rubidium selenide Rb₂Se₃ in Cmc2₁, #36
functional: GGA-PBE
net spin moment: 0.0 μB per atom

sodium thallium yttrium chloride NaTl₂YCl₆ in R3̄, #148
functional: G₀W₀@r2SCAN (with r2SCAN's spin-orbit coupling added)
theoretical smallest direct gap from G0W0 with spin-orbit coupling: 6.43 eV
theoretical difference between the direct and fundamental band gaps (G0W0+SOC): 0.00 eV

Dy6O8(O2) in C2/m
functional: HSE
remark: 4f levels left out
theoretical electronic band gap: 5.5 eV

iron oxide Fe₃O₄ in Cm, #8
functional: r2SCAN+U
atomic volume: 11 Å³ per atom
lab value: Fe3O4 (Fd-3m): volume = 10.56 Å³/atom (diffraction)

antifluorite Rb₂Te in Fm3̄m, #225, start: HSE06
functional: GW (G₀W₀@HSE06)
theoretical electronic band gap: 3.9 eV
lab value: Rb2Te (phase not stated): band gap = 3.3 eV

Rb4TeBr2 in I4/mmm
functional: r²SCAN
atomic volume: 43 Å³ per atom

silver manganese fluoride AgMn₂F₆ in R3, #146
functional: r2SCAN+U
net spin moment: 0.0 μB per atom

AlHTe in P3m1
functional: HSE
net spin moment: 0.0 μB per atom

ordered AuI₀.₅Br₀.₅ in P4₂cm, #101
functional: r2SCAN+rVV10
theoretical electronic band gap: 1.5 eV

MnCrTe2Br in Pnma
functional: r2SCAN+rVV10
formation enthalpy: -0.7 eV per atom

RuNb₄N₃H₂ in P6̄m2, #187
functional: r²SCAN
K0: 302 GPa

beryllium platinum bromide BePtBr₄ in C2/c, #15
functional: HSE06+D3
theoretical electronic band gap: 2.9 eV

MoO₂F₂ in Fmm2, #42
functional: HSE
theoretical Eg^dir: 5.54 eV

wurtzite-derived CdGeN₂
functional: r2SCAN+D4
atomic volume: 13 Å³ per atom

nickel phosphide Ni₃P₄ in P2₁/c, #14
functional: GGA-PBE
formation enthalpy: -0.3 eV per atom

Sn₂(PO₄)I in Ama2, #40
functional: r2SCAN+rVV10
calculated density: 4.70 g/cm³
energy relative to competing phases: 2 meV per atom
cohesive energy: 4.66 eV per atom

Ti-V compound TiV₃ in P4/mmm, #123
functional: GGA-PBE
formation enthalpy: 0.1 eV per atom

lutetium niobium iridium boride Lu₅Nb₃Ir₆B₄ in Pmmm, #47
functional: r²SCAN
formation enthalpy: -0.9 eV per atom

SmNi3Sn2 in P-62m
functional: GGA-PBE
atomic volume: 18 Å³ per atom

HfOSe in P213
functional: GGA-PBE
net spin moment: 0.0 μB per atom

Gd2NCl3 in C2/c
functional: GGA-PBE
largest atomic magnetic moment: 6.77 μ_B
magnetization: 0.00 T
ferromagnetic stabilization energy relative to the lowest competing magnetic order: -4 meV per magnetic atom

LiCd₂Te₂F₁₃ in P1, #1
functional: r2SCAN+D4
atomic volume: 15 Å³ per atom

PdAs₂O₆ in P3̄1m, #162
functional: r²SCAN
net spin moment: 0.0 μB per atom

Ca₂Fe₃Sb₂O₁₂ in C2/m, #12
functional: r2SCAN+U
largest atomic magnetic moment: 3.95 μ_B
magnetization: 0.00 T
ferromagnetic stabilization energy relative to the lowest competing magnetic order: -5 meV per magnetic atom

vacancy-ordered double perovskite Cs2SnCl6 in Fm-3m
functional: HSEsol
atomic volume: 31 Å³ per atom
lab value: volume = 30.77 Å³/atom (diffraction)

barium manganese iron oxide BaMnFe₄O₈ in P3̄1m, #162, element: Fe
functional: PBEsol+U+V
average Hubbard interaction ⟨U⟩ by the linear-response (LR) method: 6.20 eV
average metal–ligand intersite Hubbard V from linear response: 1.38 eV
d character of the VBM (PBEsol+U+V): 30 %

Cs2CdI4 in P4/nbm
functional: r2SCAN+rVV10
net spin moment: 0.0 μB per atom

barium iron oxide Ba₉FeO₁₀ in P3̄m1, #164
functional: r2SCAN+U
calculated density: 5.64 g/cm³
energy relative to competing phases: 65 meV per atom

calcium indium sulfide CaIn₂S₄ in R3̄m, #166
functional: r²SCAN
calculated density: 3.60 g/cm³
energy relative to competing phases: 36 meV per atom
cohesive energy: 3.89 eV per atom
lab value: CaIn2S4 (spinel, Fd-3m): density = 4.198 g/cm³ (X-ray density)

lithium copper selenide Li₄Cu₂Se₃ in Imm2, #44
functional: r2SCANh
atomic volume: 17 Å³ per atom

Eu-Pt-Al-Sn compound EuPtAlSn in Cmc2₁, #36
functional: r²SCAN
K0: 67 GPa

palladium molybdenum fluoride PdMoF₅ in Amm2, #38
functional: r2SCAN+U
calculated density: 4.21 g/cm³
energy relative to competing phases: 167 meV per atom